Calculated properties

We ran WC on TiFe4Au (space group F-43m) (remark: doubtful) and found that its DOS within ~0.4 eV of EF is 0.971 states/eV per atom, its spin polarisation of the electronic states near the Fermi level is -32.57 % and its largest single-site spin moment (m_max) is 2.027 μB.
We ran SOGGA on AlPRu2(100) surface (space group Cmcm) (4.6 Å film) and found that its DOS within ~0.2 eV of EF is 0.878 states/eV per atom.
When Mg3HfTiMnN6 (space group C2) is calculated with DFT-PBEsol, the magnetic moment is 0.2 μ_B/atom.
When BiLi(110) surface (space group P4/mmm) (11.8 Å film) is calculated with DFT-PBEsol (remark: doubtful), the E_surf is 0.4 J/m².
We ran HISS on MnO6Sr2Te(100) surface (space group I4/m) (8.4 Å film) (remark: not the ground state; doubtful: the run may have ended in a false, metastable or unconverged electronic or spin state) and found that its electron work function is 6.1 eV.
We ran DFT (r2SCAN) on a neutral Hf-on-Zn antisite (Hf_Zn) in Al4HfNi2Zn (space group I4/mmm) (32-atom cell) and found that its average displacement of first-nearest-neighbor atoms away from the defect site is 0.047 angstrom and its largest host-atom relaxation distance is 0.136 angstrom.
When a neutral La vacancy defect (v_La) in AgLa2Ni4P3 (space group P-4m2) (30-atom cell) is calculated with WC, the DOS within ~0.4 eV of EF is 0.596 states/eV per atom.
We ran hybrid DFT (HSE06) on Br6NaRbTe(11-20) surface (space group P312) (11.0 Å film) and found that its electron affinity is 5.0 eV.
When TaW7 (space group Pm-3) is calculated with DFT-PBEsol (remark: doubtful), the DOS within ~0.4 eV of EF is 0.489 states/eV per atom.
When STe (space group P2_12_12_1) is calculated with r2SCAN+D3(BJ), the unit-cell parameter a is 6.640 angstrom, the cell parameter along the b axis is 7.513 angstrom and the cell length c is 10.44 angstrom.
When LaNbOP (space group P4/nmm) is calculated with MS0, the DOS within ~0.2 eV of EF is 0.464 states/eV per atom.
We ran LDA (VWN) on a sheet of ZrSe2 (space group P63mc) (2 layers) and found that its theoretical Eg is 0.4 eV. Experiment gives ZrSe2 (P-3m1) a band gap of 1.1 eV (film, doped, 1 layer, 300 K, ARPES).
We ran DFT-PBEsol on AgAl (space group I4mm) and found that its DOS within ~0.4 eV of EF is 0.355 states/eV per atom.
We ran DFT-PBEsol on the (11-20) surface of RbTlS (space group P3m1) (6.4 Å film) and found that its E_surf is 0.3 J/m².
We ran r2SCAN+rVV10 on Au replacing Ta (Au_Ta) in baddeleyite-type NOTa (1 in 8) and found that its energy of substitution is 11.0 eV.
We ran DFT (r2SCAN) on Sb substituting for Se in NbMoS3Se (space group P1) (1 in 6) and found that its DOS within ~0.4 eV of EF is 0.410 states/eV per atom.